Calculations on perovskite GdScO3 with an estimate of Ce³⁺'s light (r2SCAN+U ΔSCF and a learned potential's force constants, scaled to measurement) yield an estimated Eem (Ce³⁺, 5d→4f) of 3.11 eV.

Calculations on beta-Ca2SiO4 (site: Ca1) with an estimate of Eu²⁺'s light (r2SCAN+U ΔSCF and a learned potential's force constants, scaled to measurement) yield an estimated photon energy of the 5d–4f luminescence of divalent europium of 2.06 eV.

Calculations on trigonal LiHf36Sn18P17 (P-3m1, no. 164) with DFT (r2SCAN) yield a magnetic moment per atom of 0.0 Bohr magnetons per atom.

With QSGW with the vertex, we obtain for 2H beta-GaSe a bandgap Eg (QSGW + vertex) of 2.39 eV and an Eg^dir (QSGW + vertex) of 2.39 eV. As measured, it has a band gap of 2.0 eV and a smallest direct gap of 1.97 eV (powder, diffuse reflectance).

Calculations on Na3SbTe3 (P213) with r2SCANh yield an atomic volume of 32 Å3/atom.

With DFT (r2SCAN), we obtain for a (101)-oriented triclinic CuHf15O32 surface (P1, no. 1) a surface energy of 1.4 J m-2.

With the study of adsorption in HSE06+D4 (starting from r2SCAN's structures), we obtain for a (001)-oriented tetragonal Cu2CdSiS4 surface (I-42m, no. 121) (slab: large) an adsorption energy of hydrogen from HSE06 with the D4 dispersion correction of 1.43 eV.

Calculations on a (30-31)-oriented hexagonal ScRh3Si2 surface (P6/mmm, no. 191) with DFT (r2SCAN) (remark: perhaps lowered by a distortion) yield a surface energy of 1.8 J m-2.

Calculations on tetragonal PdB2O4 (I-42d, no. 122) with DFT (r2SCAN) yield a theoretical energy gap of 1.2 eV.

Calculations on orthorhombic Ca2PbO4 (Pbam, no. 55) with DFT (r2SCAN) yield an atomic volume of 14 Å3/atom. Measurements on it find a volume of 13.73 Å³/atom (diffraction).

Calculations on orthorhombic LiRu3Al4 (Pmmm, no. 47) with DFT (r2SCAN) yield a K0 of 167 GPa.

With r2SCAN+rVV10, we obtain for a (110)-oriented tetragonal Ag2InAlSe4 surface (I-4, no. 82) a surface energy of 0.8 J m-2.